We ran HSE on monoclinic NaB3O5 (P2_1/c) and found that its formation energy is -2.49 eV atom⁻¹. Experiment gives it a formation enthalpy of -2299.1 kJ/mol (monoclinic, 298 K).
When InN is calculated with r²SCAN+rVV10, the formation energy is -0.15 eV atom⁻¹. In the lab, it shows a formation enthalpy of -4.8 kcal/mol (298 K).
When tetragonal BaCuSF (P4/nmm) is calculated with DFT-LDA, the formation energy is -2.21 eV atom⁻¹.
When alamosite (PbSiO3) is calculated with r²SCAN, the formation energy is -2.39 eV atom⁻¹. Experiment gives it a formation enthalpy of -273.83 kcal/mol (alamosite).
When CrB-type ZrPd is calculated with RPBE, the formation energy is -0.64 eV atom⁻¹. As measured, ZrPd (Cm) has a formation enthalpy of -122.6 kJ/mol (high-temperature mixing calorimetry at 1400 K).
When L21 Ni2HfGa is calculated with vdW-DF3-opt2, the formation energy is -0.57 eV atom⁻¹.
We ran BLYP on alpha-CdSO4 (Pmn21) and found that its formation energy is -1.26 eV atom⁻¹. Experimentally, it has a formation enthalpy of -933.5 kJ/mol (298 K).
We ran OFR2 on tetragonal RhSn2 (I4/mcm) and found that its formation energy is -0.38 eV atom⁻¹.